Simulation summary

## Sn3SiC4 [P-43m]
optB86b-vdW results
electron band mass: 7.78 mₑ

## Ruddlesden-Popper Sr2SnO4 [I4/mmm], -1.2% (100) biaxial strain
rigid-ion Morse (force field) results
strain energy: 3.334 meV atom⁻¹
average in-plane normal stress (+ tensile, − compressive): -3.036 GPa

## HfNb2ZrSi4 [Pmmm], pressure: 10 GPa
PBEsol results
lattice parameter along the a axis: 3.626 Å
lattice parameter b: 4.483 Å
length of lattice vector c: 7.546 Å
D_calc: 7.687 g/cm^3
avg. NN distance rNN: 2.613 Å
mean distance d_avg of the 12 nearest atoms from the Zr site: 2.814 Å

## TaTi3O8 [C222]
PBE results
net spin moment: 0.04 μB/atom

## Mg5HgSTe2Se3 [Cm], +2.4% (100) biaxial strain
PBEsol results
calculated band gap: 1.19 eV

## SnGeSi2O8 [C2], ε_[100] = -0.8%, uniaxial
SevenNet-0 (machine-learned potential) results
atomic volume: 16.2 Å3/atom

## PbSnO3 [P4mm]
PET-MAD-S 1.6 (machine-learned potential) results
atomic volume: 13.8 Å3/atom
lab value: PbSnO3 (Fd-3m): volume = 15.39 Å³/atom (diffraction)

## Na2SiO3 [Cmc21]
WC results
calculated direct gap Eg,dir: 4.279 eV

## Co3S4 [Fd-3m], -2% biaxial strain in the (001) plane
PET-MAD-S 1.6 (machine-learned potential) results
atomic volume: 13.7 Å3/atom
lab value: unstrained Co3S4 (Fd-3m): volume = 14.84 Å³/atom (diffraction)

## TiCl2 [P-3m1], pressure: 1.5 GPa
PBE+D3(BJ) results
density of states within about 0.2 eV of the Fermi energy: 0.642 states/eV per atom

## Pb2FeNbO6 [Pmm2], AFM stacking of FM (010) layers
B3LYP results
net spin moment: 0.00 μB/atom

## MnCo [Pm-3m], -1.5% (111) biaxial strain
LDA results
density of states within about 0.2 eV of the Fermi energy: 1.052 states/eV per atom
average Fermi velocity: 2.673 10⁵ m/s
spin polarization near the Fermi level: 76.99 %
highest spin moment of any atom: 2.479 μ_B
strain energy: 7.719 meV atom⁻¹
average in-plane normal stress (+ tensile, − compressive): -7.781 GPa

## Mn3Ni3Sn2 [Pm], ε_[100] = +1.2%, uniaxial
PBE results
lattice parameter along the a axis: 5.497 Å
lattice parameter b: 4.349 Å
length of lattice vector c: 5.472 Å
D_calc: 8.415 g/cm^3
avg. NN distance rNN: 2.556 Å
shortest bond length from Mn to its first coordination sphere: 2.478 Å

## ZrGe5N8 [R-3m]
SevenNet-l3i5 (machine-learned potential) results
second-order elastic constant C44: 109.5 GPa
Voigt-Reuss-Hill Poisson ratio ν_VRH: 0.253
aggregate compressional wave velocity VP: 7.490 km/s
polycrystalline transverse sound velocity: 4.309 km/s
Debye temperature (elastic): 641.4 K

## PdIrGe [P63/mmc]
PBEsol results
density of states within about 0.2 eV of the Fermi energy: 0.536 states/eV per atom

## Hf2Zr2CN2 [R3m], +1.5% (0001) biaxial strain, out-of-plane dimension fixed
PW91 results
density of states within about 0.2 eV of the Fermi energy: 0.446 states/eV per atom

## rutile NiF2 [P42/mnm]
PBEsol results
calculated band gap: 1.10 eV
lab value: band gap = 9.0 eV

## Hf2ZrNbS8 [P-3m1], -2% (0001) biaxial strain
PBE+D3(BJ) results
atomic volume: 20.0 Å3/atom

## BaCaTi2O6 [R3m]
MACE-MPA-0 (machine-learned potential) results
minimum optical phonon frequency ω_min at the Γ point (imaginary modes negative): -120.5 1/cm

## LiHTa2O6 [R3], pressure: 1.5 GPa
PBEsol results
atomic volume: 9.5 Å3/atom

## CaHgBi [F-43m]
PET-MAD-S 1.6 (machine-learned potential) results
Hill-averaged shear modulus GH: 2.56 GPa
E_VRH: 7.56 GPa
second-order elastic constant C11: 52.61 GPa
second-order elastic constant C12: 47.05 GPa
second-order elastic constant C44: 2.43 GPa
Voigt-Reuss-Hill Poisson ratio ν_VRH: 0.474

## InGaNAs [Pmm2]
r²SCAN+rVV10 results
remark: doubtful: it includes the strain energy of another functional's geometry
formation enthalpy: -0.12 eV/atom

## CaC2-type BaO2
LAK results
remark: doubtful
directionally averaged hole effective mass (harmonic mean): 2.933 mₑ

## TiTaMo [Imma]
EAM (force field) results
minimum optical phonon frequency ω_min at the Γ point (imaginary modes negative): -80.65 1/cm